DFT results

Q: What does r2SCAN give for Sb_{V} in α-V2O5 in Pmmn (1 in 8) (remark: doubtful)?
A: The substitution energy is 4.89 eV.

Q: What does HSEsol give for the (010) face of La6CuSe5 in C2/m (6.4 Å film)?
A: The electron work function is 2.78 eV.

Q: What does TASK give for LaBiO2Se in P21/m (remark: doubtful)?
A: The direction-averaged hole mass mh (harmonic mean) is 1.058 m_0.

Q: What does HSE06 give for Ag_{In} in Ti2In in I4/mmm (1 in 9)?
A: The density of states within about 0.4 eV of the Fermi energy is 0.584 states/eV per atom.

Q: What does HSE06 give for Cu_{Ti} in L12 TiRh3 (1 in 8)?
A: The density of states within about 0.4 eV of the Fermi energy is 0.628 states/eV per atom.

Task: estimate the PBEsol result for AgInS2 in Pna21.
Answer: V/N 23.9 Å3/atom
In the lab, AgInS2 (Pna21) shows a volume of 24.22 Å³/atom (diffraction).

Task: estimate the PET-OMat-S (machine-learned potential) result for a neutral As-on-In antisite in InGa3As4 in Pm (32-atom cell, from the pure elements).
Answer: formation enthalpy 1.43 eV

Task: estimate the TM result for the (110) face of Ru2IrSi3 in P4/mmm (6.3 Å film) (remark: doubtful: it includes the strain energy of another functional's geometry).
Answer: specific surface energy 1.66 J m⁻²